Calculated properties

TiAuAl2 (space group P4/mmm) was studied in DFT-r2SCAN, where its volume equals 16 Å³/atom.

a Nb$_5$Ge$_3$(411) slab (space group I4/mcm, #140) was studied in DFT-r2SCAN, where its work function equals 4.0 eV.

CaB4O7 (space group Pmn21) was studied in DFT-HSE06, where its volume equals 8 Å³/atom.

Within DFT-HSE06, Sm$_2$BaTe$_4$ (space group Pnma, #62) (remark: 4f levels left out) is found to have a calculated least direct gap of 1.34 eV.

Within r2SCAN+rVV10, La$_4$P$_2$I$_3$ (space group P$\bar{3}$m1, #164) is found to have a density of 5.54 g/cm³, an energy above competing phases of 8 meV/atom, a cohesive energy of 4.92 eV/atom and a states at Fermi level of 0.38 per eV per atom.

The Mg interstitial (Mg$_\text{i}$) in ZnCu$_2$GeTe$_3$S (space group Cm, #8) was studied in the study of a defect (r2SCAN+rVV10, against HSE06's band edges), where its defect's formation energy in mid-gap, under the growth that favours it equals 2.30 eV and its interstitial's formation energy in mid-gap, from its element equals -0.08 eV.

Within DFT-r2SCAN, Ti$_3$Li$_5$O$_8$ (space group R$\bar{3}$m, #166) is found to have a formation energy of -2.8 eV/atom.

RuRhS$_4$ (space group P2$_1$/c, #14) was studied in DFT-r2SCAN, where its shear modulus equals 86 GPa and its Young's modulus equals 217 GPa.

VRh$_3$Fe$_4$Zn$_4$O$_{16}$ (space group C2/m, #12) was studied in DFT-HSE06, where its density equals 6.06 g/cm³ and its energy above competing phases equals -1 meV/atom.

Within DFT-HSE06, Ti$_3$AlRbO$_8$ (space group Cm, #8) is found to have a calculated band gap of 4.3 eV.

Zn$_2$Zr$_3$O (space group P4$_1$32, #213) was studied in DFT-r2SCAN, where its volume equals 16 Å³/atom.

Pt$_8$Ac$_3$Rb (space group R3m, #160) was studied in DFT-r2SCAN, where its magnetic moment equals 0.0 μB/atom.

MoTa$_3$S$_8$ (space group P6$_3$/mmc, #194) was studied in r2SCAN+rVV10 (remark: the magnetic order is undecided), where its largest atomic moment equals 0.23 μB, its magnetisation equals 0.00 T and its size of the spin polarisation at Fermi level equals 0.00 %.

Within DFT-r2SCAN, Au$_3$Mg$_2$Ba (space group P6/mmm, #191) is found to have a formation energy of -0.6 eV/atom.

Within DFT-r2SCAN, the (5-1-43) surface of NbW8 (space group R-3) is found to have a work function of 4.2 eV.

a lithium zinc antimonide(10$\bar{1}$0) slab (space group P6$_3$mc, #186) was studied in r2SCAN+rVV10 (remark: perhaps lowered by a distortion), where its surface energy equals 0.7 J/m2.

Within DFT-PBEsol, Zr$_{23}$FeN$_{12}$ (space group Pmm2, #25) is found to have a formation energy of -1.3 eV/atom.

The (130) surface of Ta3GeN (space group Cmcm) was studied in DFT-r2SCAN, where its surface energy equals 1.3 J/m2.

ZnSb$_4$N$_6$H$_{18}$S$_7$ (space group P$\bar{1}$, #2) was studied in DD-RSH-CAM with spin-orbit coupling, where its calculated band gap equals 3.0 eV.

Substitutional Sb on the Mg site (SbMg) in karrooite (magnesium dititanate) (space group Cmcm, #63) was studied in the study of a defect in HSE06 (with r2SCAN's lattice and size correction), where its defect's deepest level by HSE06, from the nearer band edge equals 1.03 eV.

Tl$_2$TeS$_3$ (space group Pnma, #62) was studied in r2SCAN+rVV10, where its formation energy equals -0.3 eV/atom.

In the lab, RhY (Pm-3m) shows a volume of 19.77 Å³/atom (diffraction). Within DFT (LDA), B2 RhY (space group Pm$\bar{3}$m, #221) is found to have a volume of 19 Å³/atom.

an InAgMg$_2$(001) slab (space group P4/mmm, #123) was studied in DFT-r2SCAN, where its surface energy equals 0.7 J/m2.

Within DFT-r2SCAN, PbPtSe (space group P213) is found to have a density of 12.00 g/cm³, an energy above competing phases of 22 meV/atom and a cohesive energy of 4.12 eV/atom.